formula, symmetry, system, theory, remark, result, measured
monoclinic GeN4SiZn2, P21, "+1% biaxial strain in the (001) plane, other dimensions held", PET-MAD-S 1.6 (machine-learned potential), -, "energy relative to the unstrained cell 3.037 meV/atom; mean in-plane stress, positive in tension 4.419 GPa", -
orthorhombic BiCuH4, Cmmm, -, rev-vdW-DF2, -, volume 11.4 Å³ per atom, -
MnInFeO4, Imma, -, PBE+U, -, largest spin moment on one atom 4.550 μB, -
NiCu, P-6m2, -, SevenNet-l3i5 (machine-learned potential), -, volume 11.2 Å³ per atom, -
K2TaSbO6, P4/mmm, -, r²SCAN, -, mean electron effective mass 0.26 electron masses, -
rhombohedral S7SeSn4, R3m, -, PBEsol, -, formation energy -0.42 eV per atom, -
rhombohedral FeNiO6Si2, R-3, -, MACE-MPA-0 (machine-learned potential), -, lowest optical phonon at the zone centre (negative if imaginary) 125.1 cm⁻¹, -
PbSnTe2, -, two-dimensional structure, PBE, -, calculated smallest direct gap 0.868 eV, -
tetragonal Ba2O6TiZr, P4/mmm, -, PBEsol, -, mean electron effective mass 0.68 electron masses, -
rhombohedral Ni3TeO6 (nickel orthotellurate), R3, spins alternating (10-10) planes, r²SCAN, -, largest spin moment on one atom 1.642 μB; energy relative to the ferromagnetic start -7.40 meV per Ni atom, "Ni3TeO6 (R3): ordered moment = 2.03 μB (for Ni, neutron powder diffraction)"
tetragonal Hf2Li, I4/mmm, on the lattice of Hf2Ag, LDA, -, density of states within about 0.2 eV of the Fermi level 0.574 states/eV per atom; mean Fermi velocity 4.050 10⁵ m/s, -
orthorhombic AsGaMg10, Amm2, -, SevenNet-l3i5 (machine-learned potential), doubtful: it relaxed to a cell whose proportions differ from the given one's by over 8%, formation energy -0.05 eV per atom, -
CdZnO2, P3m1, -, LDA, -, volume 13.5 Å³ per atom, -
Na2H2SbI, Pm, -, PBE, -, calculated band gap 0.46 eV, -
monoclinic Al7Ni, C2/m, -, PBE, "doubtful: the k-mesh, or the interpolation on it, may be too coarse", density of states within about 0.2 eV of the Fermi level 0.405 states/eV per atom, -
monoclinic Cu3Fe3Se4, Cm, -, PET-OMat-S (machine-learned potential), -, volume 17.9 Å³ per atom, -
tetragonal InKO6TaY, P4mm, -, HSE06@PBE, -, calculated band gap 3.91 eV, -
orthorhombic GeO4Si, Cmmm, -1% uniaxial strain along [001], PET-OMat-S (machine-learned potential), -, volume 8.8 Å³ per atom, -
orthorhombic As5Ga4In, Imm2, -, GFN1-xTB (tight binding), -, volume 24.2 Å³ per atom, -
orthorhombic Ba2BiNbO6, Pmm2, -, PBE, doubtful, hole mass (harmonic mean over directions) 0.927 m_e, -
CdHgO2, P3m1, -, RPBE, -, calculated band gap 0.00 eV, -
monoclinic CdMgO8W2, P2, +1.2% uniaxial strain along [001], PBEsol, doubtful, hole mass (harmonic mean over directions) 1.654 m_e, -
trigonal AuCoGa3, P3m1, -, LDA, -, formation energy -0.28 eV per atom, -
hexagonal Ba3P, P63/mcm, -, AM05, -, formation energy -0.51 eV per atom, -